compound  space group  theory  bulk modulus B [GPa]  experiment
hexagonal Ta$_2$N  P$\bar{3}$1m  r2SCAN meta-GGA  302  Ta2N (phase not stated): bulk modulus = 360 GPa
HfCo$_4$Al$_3$  P4/mmm  r2SCAN meta-GGA  167  -
Ag8Sb5As3S16  P1  r2SCAN meta-GGA  41  -
γ-CsPbCl$_3$  -  r2SCAN+rVV10  24  bulk modulus = 19 GPa (orthorhombic perovskite, 300 K, high-pressure synchrotron powder XRD)